PET-OMat-S (machine-learned potential) gives In3B3As4Sb2 (P3m1) a cell volume per atom of 23 Å³/atom.
r²SCAN predicts that Au3VS3Se (#160) has an E_f of -0.3 eV atom⁻¹.
GGA-PBEsol gives Mn2InGa2 (#65) (remark: not the ground state) a lowest zone-centre optic mode frequency (negative when imaginary) of 45.83 cm-1.
mBEEF gives HfZrW4 (#216) a D(E) averaged from about 0.2 eV below to about 0.2 eV above EF of 0.426 states/eV per atom.
PET-OMAD-S (machine-learned potential) gives Pb4CGe3 (#38) (remark: without LO-TO splitting) a highest-frequency Γ mode without LO–TO splitting of 687 cm-1.
PET-MAD-S 1.6 (machine-learned potential) predicts that WCo (#51) ((001) in-plane biaxial strain of +1.5%) has a cell volume per atom of 13 Å³/atom.
r²SCAN gives MgIn2SeS2Te (#1) (at the lattice parameters of MgGa2SeS2Te) a lowest zone-centre optic mode frequency (negative when imaginary) of 62.90 cm-1, a direction-averaged optical dielectric constant of 6.383 and a long-wavelength index of refraction (isotropic average) of 2.526.
LAK predicts that ZrPt2Ag (#139) has a D(E) averaged from about 0.2 eV below to about 0.2 eV above EF of 0.389 states/eV per atom and a mean Fermi speed of 5.545 10⁵ m/s.
In the lab, unstrained V2O5 (layered V2O5 (PDF 41-1426), Pmmn) shows a highest zone-centre phonon of 996 cm⁻¹ (powder, operando Raman spectroscopy). GGA-PBEsol predicts that B-V2O5 (C2/c) (+4.5% biaxial strain in the (010) plane) (remark: without LO-TO splitting) has a highest-frequency Γ mode without LO–TO splitting of 931 cm-1.
AM05 predicts that KNbF6 (#225) has an E_f of -3.2 eV atom⁻¹.
revTPSS predicts that Rb2K2OBr2 (I4/mmm) has a cell volume per atom of 34 Å³/atom.
GGA-PBEsol predicts that Ba2Rh (#186) has an incompressibility of 13 GPa.